DFT results

Compound & Symmetry & System & Theory & Remark & Result & experiment \\
\hline
monoclinic SrCaN & P2/m & 1/1 superlattice & optB88-vdW & - & formation energy from the elements -0.83 eV/atom & - \\
CrPCl & - & sheet, two layers, turned 180°, P over Cr & rev-vdW-DF2 & - & net magnetic moment μ 0.67 Bohr magnetons per atom & - \\
MoSTe & - & 2D sheet & r2SCAN+rVV10 & - & calculated band-gap energy 1.30 eV & - \\
WS2 & - & 2D sheet & PBE+D3(BJ) & - & lattice parameter along the a axis 3.159 Å; average distance from each atom to its closest neighbor 2.411 Å; z_max − z_min of the atomic positions 3.153 Å & - \\
monoclinic TiPtSiGe & Pm & 1/1 superlattice & DFT-PBEsol & - & formation energy from the elements -0.60 eV/atom & - \\
tetragonal TiCrN2 & P4/nmm & 2/2 superlattice & MACE-MPA-0 (machine-learned potential) & not the ground state & VRH shear modulus G 96.32 GPa; VRH-averaged elastic modulus E 248.8 GPa; ν (Hill average) 0.291; polycrystalline longitudinal elastic wave velocity vl 7.492 km s⁻¹; speed of sound (shear waves, polycrystal) 4.064 km s⁻¹; elastic Debye temperature θD 646.6 K & - \\
W3Re & P2/m & - & DFT-PBEsol & - & atomic volume 15.4 Å³/atom & - \\
WSSe & - & 2D sheet, bilayer, 180° twist, S on top of Se & LAK & doubtful & ionization energy 4.41 eV & - \\
InS & - & 2D sheet, double layer, 180° relative rotation, S facing a hollow of the other layer & vdW-DF-cx & - & EA 4.57 eV & - \\
InGaS2 & - & 2D sheet, bilayer, 0° twist, S at the hollow site & DFT (LDA) & doubtful & EA 4.62 eV & - \\
triclinic ZrTiSi2N4O2 & P1 & 1/1 superlattice & WC & - & reciprocal of the direction-averaged inverse hole effective mass 1.826 m₀ & - \\
orthorhombic KTlPb2I6 & Amm2 & 1/1 superlattice & MACE-MPA-0 (machine-learned potential) & - & formation energy from the elements -0.98 eV/atom & - \\
MoTe2 & - & 2D sheet & r2SCAN+rVV10 & - & ionization energy 5.08 eV & - \\
monoclinic CdMg3Se4 & Cm & - & DFT-r2SCAN & - & formation energy from the elements -1.29 eV/atom & - \\
trigonal Al2Ga2SbAs3 & P3m1 & 4/4 superlattice & PW91 & - & calculated band-gap energy 0.00 eV & - \\
tetragonal TiSnSe4 & I-4 & 1/1 superlattice & LAK & doubtful: it includes the strain energy of another functional's geometry & formation energy from the elements -0.65 eV/atom & - \\
2H-WSe2 & - & - & rev-vdW-DF2 & - & reciprocal of the direction-averaged inverse hole effective mass 0.872 m₀ & WSe2 (monolayer, P63/mmc): hole mass 0.45 m_e (monolayer, temperature dependence of Shubnikov-de Haas oscillation amplitude) \\
MnPtPdNi & Pmmm & - & DFT-PBEsol & - & formation energy from the elements -0.20 eV/atom & - \\
Cd2Hg2Zn2Se3S3 & Pm & 1 + 1 superlattice & PET-OMat-S (machine-learned potential) & - & VRH shear modulus G 18.32 GPa; VRH-averaged elastic modulus E 48.98 GPa & - \\
monoclinic MoReS2TeSe & Pm & 2/2 superlattice & DFT (LDA) & - & calculated band-gap energy 0.00 eV & - \\
trigonal HfZrSeTe3 & P3m1 & 2/2 superlattice & PBE+D3(BJ) & - & atomic volume 27.4 Å³/atom & - \\
trigonal MoVS2Se2 & P3m1 & - & PBE+D3(BJ) & - & calculated band-gap energy 0.00 eV & - \\
InLiO & P4/mmm & - & MACE-MPA-0 (machine-learned potential) & - & formation energy from the elements -1.23 eV/atom & - \\
trigonal In2GaP3 & P3m1 & - & MACE-MPA-0 (machine-learned potential) & - & atomic volume 24.8 Å³/atom & - \\
trigonal GaAlAs2 & P3m1 & - & GLLB-SC & - & me* 0.09 m₀ & - \\
hexagonal TaSiC2 & P63mc & - & SCAN & - & calculated band-gap energy 0.00 eV & - \\
BiSbTe3 & - & 2D sheet, 2L, parallel orientation, Te eclipsing Te & PBE+D3(BJ) & doubtful & ionization energy 4.93 eV & - \\
MnNiSTe & P3m1 & - & SevenNet-l3i5 (machine-learned potential) & doubtful: it relaxed to a cell whose proportions differ from the given one's by over 8% & atomic volume 17.8 Å³/atom & - \\
ScGe2SbS5 & - & 2D sheet, 2L, parallel, top-layer S over bottom-layer Sc & r2SCAN+rVV10 & doubtful & vacuum work function 6.53 eV & - \\
tetragonal NaInSe2 & I-42d & - & DFT-r2SCAN & - & density 4.046 g/cc; average distance from each atom to its closest neighbor 2.666 Å; lattice parameter along the a axis 6.741 Å; lattice parameter c 10.68 Å; Na–neighbour distance averaged over the 4 closest atoms 2.883 Å & - \\
orthorhombic NbWGe2Si2 & Cmmm & - & SCAN & doubtful: it includes the strain energy of another functional's geometry & formation energy from the elements -0.22 eV/atom & - \\
Hf5Ti5Nb2 & Pm & 1 + 1 superlattice & DFT-PBEsol & doubtful: it includes the strain energy of another functional's geometry & formation energy from the elements 0.08 eV/atom & - \\